DFT (r2SCAN) run on layered perovskite Li2La2Ti3O10 finished: hole conductivity effective mass (directional harmonic mean) = 1.376 m_e
PBE+U run on C6 Eu1 Os12 in R-3m finished: net magnetic moment μ = 0.36 μB/atom
rigid-ion Morse (force field) run on Al2 O6 Sr1 Ti1 in P4/mmm (remark: without LO-TO splitting) finished: highest phonon wavenumber at q = 0 (without LO–TO splitting) = 858 1/cm
PET-MAD-S 1.6 (machine-learned potential) run on Ga2AsCl in Pmn21, +1% biaxial strain in the (001) plane finished: cell volume per atom = 27.0 A^3/atom
DFT (LDA) run on Mn2SnMoO7 in Cm, -2% biaxial strain in the (001) plane finished: largest Sn–ligand distance in the first coordination shell = 2.204 Å, εzz (z normal to the (001) plane) = 2.020 %
DFT (PBEsol) run on As1 Ga2 P1 in Cm, +0.8% uniaxial deformation along [001] finished: cell volume per atom = 21.4 A^3/atom
PET-OMat-S (machine-learned potential) run on CuAu-ordered GaAlAs2 finished: cell volume per atom = 23.7 A^3/atom
DFT (PBEsol) run on Si4 Ti3 W1 in Pm, -1% uniaxial deformation along [100] finished: unit cell dimension a = 4.873 Å, lattice parameter b = 3.667 Å, cell parameter along the c axis = 6.356 Å, ρ = 6.429 g/cm3, average distance from each atom to its closest neighbor = 2.447 Å, minimum distance from Si to its nearest neighbors = 2.383 Å
DFT (r2SCAN) run on Au1 In1 in Cmmm, P = 6 GPa finished: average DOS within approximately ±0.2 eV of the Fermi level = 0.244 states/eV per atom
PBE+D3 run on Mg3P2 in Pn-3m finished: ΔEf = -0.38 eV atom⁻¹; vs experiment: Mg3P2 (Ia-3): formation enthalpy = -464.6 kJ/mol (298 K, relative to white phosphorus)
PET-OMat-S (machine-learned potential) run on Ge-I finished: relative total energy (P43212 phase taken as zero) = -132.1 meV atom⁻¹
DFT (PBE) run on Cd2Zn in I4/mmm finished: bulk modulus B = 61 GPa
DFT (PBE) run on orthorhombic perovskite BaZrS3, +1.5% isotropic strain within the (010) plane finished: CBM effective mass = 0.30 m_e
MACE-MPA-0 (machine-learned potential) run on WMoN2 in Cc (remark: doubtful) finished: G_VRH = 223.5 GPa, isotropic Young's modulus in the Voigt–Reuss–Hill (VRH) scheme = 575.0 GPa, Poisson's ratio (Voigt–Reuss–Hill average) = 0.287, longitudinal wave speed cL in a polycrystal = 7.618 km/s, speed of sound (shear waves, polycrystal) = 4.167 km/s, Debye temperature ΘD from the average sound velocity = 643.6 K
DFT (PBEsol) run on La1 Na1 O6 Zr2 in Cm finished: cell volume per atom = 13.9 A^3/atom
DFT (PBEsol) run on stishovite (SiO2) in P42/mnm, P = 2 GPa finished: static relative permittivity = 10.4; vs experiment: SiO2 (amorphous, fused silica) at ambient pressure: static permittivity = 3.78
DFT (LDA) run on gamma-Zn3P2O8 finished: CBM effective mass = 0.42 m_e
PET-OMAD-S (machine-learned potential) run on As1 In5 Sb4 in P4/mmm finished: ΔEf = 0.08 eV atom⁻¹
DFT (PBE) run on Li1 O3 Ta1 in P4/mbm finished: cell volume per atom = 11.6 A^3/atom; vs experiment: Li1 O3 Ta1 (R3c): volume = 10.57 Å³/atom (293 K, diffraction)
DFT (PBEsol) run on La2 Pt1 Si6 in Amm2, under biaxial strain of -2.4% in the (001) plane, other dimensions fixed finished: average distance from each atom to its closest neighbor = 2.498 Å, minimum distance from La to its nearest neighbors = 3.011 Å, largest La–ligand distance in the first coordination shell = 3.360 Å
PBE0@PBE run on Cd5 S4 Se1 in Cm finished: theoretical smallest direct gap = 2.443 eV
rev-vdW-DF2 run on Mo1 Te8 W3 in P-6m2, +1.2% uniaxial deformation along [11-20] finished: strain energy per atom = 1.320 meV atom⁻¹, uniaxial stress σ (positive in tension) = 1.411 GPa
DFT (LDA) run on Si1 Sn1 in P63mc finished: G_VRH = 43.39 GPa, isotropic Young's modulus in the Voigt–Reuss–Hill (VRH) scheme = 106.9 GPa, C11 = 131.2 GPa, C12 = 39.25 GPa, C13 = 26.36 GPa
DFT (r2SCAN) run on AgAlMo2O8 in P2/c finished: ΔEf = -2.16 eV atom⁻¹